Simulation summary

PBEsol predicts that the (001) facet of cubic palladium ditelluride (Pa-3) (16.9 Å thick film) (remark: doubtful: it includes the strain energy of another functional's geometry) has a γ_surf of 0.47 J m-2.

MEAM (force field) gives the (10-10) facet of rhombohedral iron palladium (R-3m) (4.7 Å thick film) a γ_surf of 1.95 J m-2.

LAK gives a neutral W monovacancy in hexagonal W2NbTaSe8 (P-6m2) (36-atom supercell) a DOS within ~0.4 eV of E_F of 0.562 states/eV per atom.

PBEsol predicts that tetragonal molybdic oxide (P4/nmm) has a ρ_calc of 4.268 g/cm3, an avg. NN distance r_NN of 1.802 Å, a lattice constant a of 5.266 Å, a cell parameter along the c axis of 4.039 Å and a mean separation ⟨d⟩ between molybdenum and its 6 closest neighbors of 1.933 Å. Experimentally, MoO3 (rhombic, Pnma) has a density of 4.7 g/cm³.

PBEsol gives rhombohedral copper chromium diselenide (R3m) a cell volume per atom of 18.4 Å3/atom. Experiment gives it a volume of 18.89 Å³/atom (diffraction).

HSE06@PBE predicts that a neutral O monovacancy (site 2 of 3) in monoclinic NbTaLiNaO6 (C2) (30-atom supercell) has a theoretical largest energy gap near the Fermi level of 3.554 eV and a theoretical E_gap (HOMO-LUMO) of 2.188 eV.

PBEsol predicts that the (111) facet of face-centered cubic barium metal (7.1 Å thick film) has a work function Φ of 2.42 eV. In the lab, Ba (bcc (A2), Im-3m) shows a work function of 2.56 eV (photoelectric).

optB88-vdW gives a 2D form of monoclinic TiHf2Se6 (C2/m) (1L) a ΔH_f of -1.27 eV/atom.